{"formula": "NaZn2AlSe4", "sg": "Fmm2", "xc": "GGA-PBEsol", "lattice constant a [Å]": 8.432, "lattice constant b [Å]": 8.434, "lattice constant c [Å]": 10.93, "density [g/cm³]": 4.245, "mean distance to the nearest neighbour [Å]": 2.455}
{"formula": "HfFeAl5", "sg": "P4/mmm", "xc": "r²SCAN", "lattice constant a [Å]": 4.081, "lattice constant c [Å]": 6.649, "density [g/cm³]": 5.536, "mean distance to the nearest neighbour [Å]": 2.544, "shortest distance from Fe to its first shell of neighbours [Å]": 2.408, "longest distance from Fe to its first shell of neighbours [Å]": 2.408}
{"formula": "C6H8Cl2N2Pd", "sg": "P2/c", "case": "+2% biaxial strain in the (010) plane", "xc": "r²SCAN+rVV10", "lattice constant a [Å]": 7.070, "lattice constant b [Å]": 10.33, "lattice constant c [Å]": 6.699, "density [g/cm³]": 2.158, "mean distance to the nearest neighbour [Å]": 1.278, "shortest distance from N to its first shell of neighbours [Å]": 1.024, "experiment": "C6H8Cl2N2Pd (P2/c): a = 7.073, b = 10.408, c = 6.702 Å (single crystal, 296 K, single-crystal X-ray diffraction, on the paper's own axes)"}
{"formula": "Mn₂CN₂O₂", "sg": "C2/m, #12", "xc": "rev-vdW-DF2", "lattice constant a [Å]": 5.101, "lattice constant b [Å]": 3.098, "lattice constant c [Å]": 9.064, "density [g/cm³]": 4.217, "mean distance to the nearest neighbour [Å]": 1.593, "β of the conventional cell [°]": 90.63}
{"formula": "Sc₃InO", "sg": "Pm3̄m, #221", "xc": "r²SCAN", "lattice constant a [Å]": 4.443, "density [g/cm³]": 5.029, "mean distance to the nearest neighbour [Å]": 2.406}
{"formula": "Mg6Zn3HgS2Te8", "sg": "Cm", "case": "-1% biaxial strain in the (100) plane", "xc": "HSE06", "lattice constant a [Å]": 36.45, "lattice constant b [Å]": 4.359, "lattice constant c [Å]": 7.550, "density [g/cm³]": 4.516, "mean distance to the nearest neighbour [Å]": 2.636, "shortest distance from Mg to its first shell of neighbours [Å]": 2.433}
{"formula": "Hf₂ZrTiO₈", "sg": "P4̄2m, #111", "xc": "GGA-PBEsol", "lattice constant a [Å]": 5.024, "lattice constant c [Å]": 5.036, "density [g/cm³]": 8.152, "mean distance to the nearest neighbour [Å]": 1.989, "shortest distance from Zr to its first shell of neighbours [Å]": 2.098, "longest distance from Zr to its first shell of neighbours [Å]": 2.306}
{"formula": "Ca₂ScAgS₄", "sg": "P2/m, #10", "case": "+1.2% uniaxial strain along [100]", "xc": "HSE06", "lattice constant a [Å]": 6.756, "lattice constant b [Å]": 3.910, "lattice constant c [Å]": 6.825, "density [g/cm³]": 3.530, "mean distance to the nearest neighbour [Å]": 2.696, "shortest distance from Ca to its first shell of neighbours [Å]": 2.754}